Simulation summary

Task: estimate the DFT-HSE06 result for CsMg6(BF4)F12 (C2/m).
Answer: theoretical electronic band gap 8.51 eV

Q: What does r2SCAN+rVV10 give for the (001) surface of OsAl2 (I4/mmm)?
A: The WF is 3.12 eV.

Task: estimate the DFT-r2SCAN result for the (001) surface of Sc3Zr4Pd4 (I4/mmm).
Answer: surface energy per unit area 1.07 J/m^2

Q: What does DFT-r2SCAN give for ordered Hf0.25Ti0.75 (#194)?
A: The mass per unit volume is 7.19 g/cm^3, the ΔE vs. competing phases is 44 meV/atom, the cohesive energy is 5.07 eV atom⁻¹ and the total DOS at the Fermi energy is 0.88 per eV per atom.

Q: What does DFT-r2SCAN give for Ni9Be2Ge2As2 (#42)?
A: The theoretical electronic band gap is 0.00 eV.

Task: estimate the DFT-r2SCAN result for Mn3Ga4 (#12).
Answer: compression modulus 78 GPa

Task: estimate the PET-MAD result for NiCu2Al3 (#164) (temperature: 1000).
Answer: CTE anisotropy Δα (max − min over a, b and c) between 300 K and 1000 K, from MD using a universal MLIP 0.2 10⁻⁶/K

Task: estimate the DFT-r2SCAN result for Ta6AlBi (#139).
Answer: mean atomic volume 19.9 Å³/atom

Task: estimate the DFT-HSE06 result for W2Fe2GaSb (I-42d).
Answer: theoretical smallest valence-to-conduction band separation at the same k-point 0.60 eV

Task: estimate the r2SCAN+U result for K2V(PO4)2 (#147).
Answer: mean atomic volume 14.6 Å³/atom
In the lab, K2V(PO4)2 (P4bm) shows a volume of 14.28 Å³/atom (diffraction).

Task: estimate the r2SCAN+U result for NiRe2O8 (P-3m1) (element: Li).
Answer: mean binding energy of lithium atoms in the host's interstices 1.99 eV, average lithium insertion voltage 1.99 V, ΔV/V_0 on Li insertion -11.6 %, lithium uptake in atoms per formula unit 2 and E_hull of the Li-filled phase (that phase excluded from the hull) 124 meV/atom

Task: estimate the DFT-r2SCAN result for 2H-CuInO2.
Answer: shear modulus G 40 GPa and Young's modulus of elasticity 109 GPa

Q: What does DFT-r2SCAN give for a neutral Mn vacancy in MnNi3Al4 (Cmmm) (Mn-rich)?
A: The formation energy E_f is 0.95 eV.

Task: estimate the PET-MAD, by classical dynamics result for Ni4GaSi7 (P-43m) (temperature: 1200).
Answer: mean linear thermal expansion coefficient from 300 to 1200 K by molecular dynamics with a universal interatomic potential 14.4 10⁻⁶/K

Q: What does DFT-r2SCAN give for NiRhSnTe (#11)?
A: The mass per unit volume is 9.19 g/cm^3, the ΔE vs. competing phases is 77 meV/atom, the cohesive energy is 4.22 eV atom⁻¹ and the total DOS at the Fermi energy is 0.54 per eV per atom.

Task: estimate the DFT-HSE06 result for BaTiO3 (#38).
Answer: magnetic moment 0.00 Bohr magnetons per atom

Task: estimate the r2SCAN+rVV10 result for a (110)-oriented surface of Cs4PdTe2Br2 (#65).
Answer: ionization potential 3.85 eV

Task: estimate the DFT-r2SCAN result for YMn2Ge2 (#139).
Answer: mean atomic volume 18.1 Å³/atom

Q: What does r2SCAN+rVV10 give for CsScTeSe (#15)?
A: The mean atomic volume is 39.3 Å³/atom.

Q: What does rev-vdW-DF2 give for Ga3O4F (#12)?
A: The magnetic moment is 0.00 Bohr magnetons per atom.

Task: estimate the DFT-HSE06 result for Sb2SiO5 (#15).
Answer: enthalpy of formation -1.84 eV atom⁻¹

Task: estimate the DFT-r2SCAN result for Ba4Cu5Ag (#160).
Answer: mass per unit volume 5.38 g/cm^3, ΔE vs. competing phases 41 meV/atom, cohesive energy 3.09 eV atom⁻¹ and total DOS at the Fermi energy 0.54 per eV per atom

Task: estimate the r2SCAN+rVV10 result for BaSn12Te13 (R-3).
Answer: magnetic moment 0.00 Bohr magnetons per atom

Q: What does DFT-r2SCAN give for ThMgSbN (#186)?
A: The mean atomic volume is 22.7 Å³/atom.